First-principles data

1. orthorhombic Ta₂O₅ (Cmmm, #65): PBE calculated direct gap E_g,dir 2.907 eV [experiment: Ta2O5 (Amm2): band gap = 4.0 eV (powder, diffuse reflectance)]
2. trigonal AlIn₂Sb₃ (112̄0) (P3m1, #156), 9.1 Å thick layer: PBE0@PBE calculated direct gap E_g,dir 2.231 eV